Formula	Symmetry	Case	Functional	Remark	Mean atomic volume [A^3/atom]	measured
RuCoAl$_{2}$	P2$_{1}$	-1.5% (100) biaxial strain	PET-OMAD-S (machine-learned potential)	-	12.5	-
Ag2PdO2	Immm	+2.4% biaxial strain in the (001) plane	DFT-PBE	-	14.5	unstrained Ag2PdO2 (Immm): volume = 13.56 Å³/atom (diffraction)
In$_{2}$GaPSb$_{2}$	I$\bar{4}$m2	under uniaxial strain of -1% in the [001] direction	revTPSS	-	29.7	-
SbNbTe$_{4}$	P$\bar{6}$m2	-	PBE+D3(BJ)	-	27.4	-
PbCuSe$_{2}$	P4/mmm	-	DFT-r2SCAN	-	23.2	-
MnNiAgIn	P4mm	-	DFT-PBE	not the ground state	16.1	-
Ga$_{4}$AlP$_{5}$	R3m	-2.25% (0001) biaxial strain	DFT (LDA)	-	19.1	-
hexagonal Ge$_{2}$Sb$_{2}$Te$_{5}$	-	under uniaxial strain of +2% in the [11$\bar{2}$0] direction	DFT (LDA)	-	28.3	-